{"formula": "Mo₂Pd₃Au₃", "sg": "Pmmn", "xc": "DFT (PBEsol)", "volume [Å³ per atom]": 15.5}
{"formula": "Al4NPAs2", "sg": "P-4m2", "xc": "TASK", "hole mass (harmonic mean over directions) [m_e]": 0.370, "median energy of the optical transitions [eV]": 6.305}
{"formula": "Ta₄RuFe₃", "sg": "P4/mmm", "xc": "DFT (r2SCAN)", "formation energy [eV per atom]": -0.15}
{"formula": "BaCaMnO₄", "sg": "I4mm", "xc": "DFT (PBEsol)", "remark": "doubtful", "mean electron effective mass [electron masses]": 0.40}
{"formula": "CsRbCdFeH₆", "sg": "P3m1", "case": "in the CsRbMgFeH₆ lattice", "xc": "LMBJ", "remark": "doubtful", "hole mass (harmonic mean over directions) [m_e]": 9.296}
{"formula": "VReFe₄", "sg": "F4̄3m", "xc": "DFT-LDA", "volume [Å³ per atom]": 11.0}
{"formula": "MgTi₃Co₄", "sg": "R3̄m", "xc": "SevenNet-0 (machine-learned potential)", "formation energy [eV per atom]": -0.36}
{"formula": "LaZnGa₃", "sg": "I4̄m2", "xc": "PET-MAD-S 1.6 (machine-learned potential)", "formation energy [eV per atom]": -0.60}
{"formula": "WTa₃Co₇Cu", "sg": "P3m1", "xc": "mBEEF", "remark": "doubtful: it includes the strain energy of another functional's geometry", "formation energy [eV per atom]": -0.06}
{"formula": "Ti3HfNb2GeSi2", "sg": "Amm2", "xc": "PET-MAD-S 1.6 (machine-learned potential)", "remark": "without LO-TO splitting", "highest zone-center phonon frequency [cm⁻¹]": 399}
{"formula": "SrGaSiH", "sg": "P3m1", "xc": "PBE0", "volume [Å³ per atom]": 18.7, "lab value": "volume 19.00 Å³/atom (diffraction)"}
{"formula": "Ni₃Au₃Sn₂", "sg": "Pm", "case": "+0.8% (001) biaxial strain", "xc": "DFT (r2SCAN)", "longest distance from Sn to its first shell of neighbours [Å]": 3.184, "strain normal to the (001) plane [%]": -1.295}